PBE+D3(BJ) run on 4Hc-tantalum(IV) selenide [P63mc, no. 186] (remark: doubtful) finished: average DOS within approximately ±0.4 eV of the Fermi level = 0.651 states/eV per atom
LDA+U run on WNb2VO8 [Pm, no. 6] finished: average DOS within approximately ±0.4 eV of the Fermi level = 0.374 states/eV per atom, electron spin polarization in an energy window around EF = 8.01 %, largest local magnetic moment (spin contribution) = 1.736 μB
PBE+U run on SrCr3Bi4O12 [Im-3] finished: total magnetic moment per atom = 0.18 μ_B/atom
r²SCAN run on HfTiSnSiO8 [I-4m2, no. 119], 16 GPa finished: calculated band gap = 3.36 eV
r²SCAN run on L10 AuCu [P4/mmm], -0.5% biaxial strain in the (001) plane finished: volume = 14.5 Å³ per atom; vs lab value: unstrained AuCu (P4/mmm): volume = 14.39 Å³/atom (diffraction)
PBEsol run on GeBi2Te4, two-dimensional crystal finished: ionization energy = 5.15 eV
PBEsol run on TaW [R-3m, no. 166] finished: average DOS within approximately ±0.4 eV of the Fermi level = 0.727 states/eV per atom
HSE06@PBE run on In3Ga5Se6S2 [P3m1], +2% biaxial strain in the (0001) plane, other dimensions held finished: calculated smallest direct gap = 1.123 eV
TPSS run on α-beryllium sulphate finished: volume = 12.4 Å³ per atom; vs lab value: volume = 11.59 Å³/atom (diffraction)
PW91 run on Ti3Al5 [Pmmm, no. 47] finished: calculated band gap = 0.00 eV
PBE run on bcc elemental iron [Im-3m, no. 229], relaxed from bcc finished: bulk elastic modulus = 190 GPa; vs lab value: bulk modulus = 168.3 GPa (bcc)
r²SCANh run on Ba2TiSnO6 [Fm-3m, no. 225], (001)-plane biaxial strain: +2.4% finished: calculated smallest direct gap = 4.015 eV
MACE-MPA-0 (machine-learned potential) run on NbRu2IrO8 [Imm2, no. 44] finished: shear modulus (VRH average) = 61.75 GPa, isotropic Young's modulus in the Voigt–Reuss–Hill (VRH) scheme = 170.4 GPa, Poisson's ratio (Voigt–Reuss–Hill average) = 0.380, longitudinal sound speed in the polycrystalline material = 6.521 km s⁻¹, polycrystalline transverse sound velocity = 2.868 km s⁻¹, Debye temperature from elastic constants = 429.1 K
revPBE run on Pb2GeS2Se [P3m1, no. 156] finished: reciprocal of the direction-averaged inverse hole effective mass = 0.218 mₑ
GW (G0W0 from PBEsol) run on Ga3AlN4 [P-43m, no. 215], +1% axial strain in the [111] direction finished: calculated smallest direct gap = 3.283 eV; vs lab value: Ga3AlN4 (alloy, P63mc): band gap = 3.95 eV (film, 106 nm, 300 K, spectroscopic ellipsometry)
MACE-MPA-0 (machine-learned potential) run on Ti2NbVO8 [Cmm2, no. 35] finished: softest optical mode frequency at q = 0 (negative if unstable) = 42.83 cm^-1
PET-OMat-S (machine-learned potential) run on Co3NiSi8 [R-3m, no. 166], biaxially strained by +2% in the (10-10) plane, cell otherwise fixed finished: strain-induced change in total energy = 9.646 meV per atom, mean biaxial stress (tension positive) = 5.590 GPa
MACE-MPA-0 (machine-learned potential) run on Au3Bi2PS6 [P-3m1, no. 164] (remark: without LO-TO splitting) finished: highest phonon wavenumber at q = 0 (without LO–TO splitting) = 242 cm^-1
PET-MAD-S 1.6 (machine-learned potential) run on Lu2ScIn9 [P-3m1, no. 164] finished: enthalpy of formation = -0.42 eV atom⁻¹
PET-OMat-S (machine-learned potential) run on HfTi3Si3Ge [Pm, no. 6] (remark: without LO-TO splitting) finished: highest phonon wavenumber at q = 0 (without LO–TO splitting) = 429 cm^-1
PBE run on titanium mononitride (TiN) [Fm-3m, no. 225], keeping the HfN lattice finished: bulk elastic modulus = 106 GPa; vs lab value: unstrained TiN (cubic, Fm-3m): bulk modulus = 325 GPa
PBE run on Zn2Cd2Se3Te [Pmm2, no. 25] finished: calculated band gap = 0.38 eV
PBEsol run on titania (TiO2) [P3221, no. 154], (0001)-plane biaxial strain: +1.6% finished: strain-induced change in total energy = 1.935 meV per atom, mean biaxial stress (tension positive) = 1.098 GPa
PBEsol run on AgIn2 [C2/m] finished: volume = 21.6 Å³ per atom; vs lab value: AgIn2 (I4/mcm): volume = 22.17 Å³/atom (diffraction)
LDA run on CuAu-ordered GaAlAs2 [P-4m2, no. 115], -1% axial strain in the [001] direction finished: volume = 22.2 Å³ per atom
HSE06@PBE run on Ca2OF2 [Cmmm] finished: calculated band gap = 4.78 eV
WC run on AuAg3 [Cmmm, no. 65], +3% axial strain in the [001] direction (remark: doubtful) finished: mean Fermi velocity ⟨vF⟩ = 11.30 10⁵ m/s
LDA run on B2NAs [P-6m2, no. 187] finished: enthalpy of formation = 0.55 eV atom⁻¹
PBE run on bismuth scandium oxide (BiScO3) [R3c, no. 161], 5 GPa finished: mean clamped-ion dielectric constant = 6.245, static refractive index n(0) averaged over directions = 2.499, double refraction (ne − no) = -0.083
r²SCAN+D3(BJ) run on Ga2Ge4O11 [P-1] finished: volume = 14.2 Å³ per atom
SevenNet-l3i5 (machine-learned potential) run on HfWN2 [P-6m2, no. 187], (10-10)-plane biaxial strain: -1% finished: volume = 11.2 Å³ per atom
PBE run on tetragonal TaRu (remark: without LO-TO splitting) finished: highest phonon wavenumber at q = 0 (without LO–TO splitting) = 147 cm^-1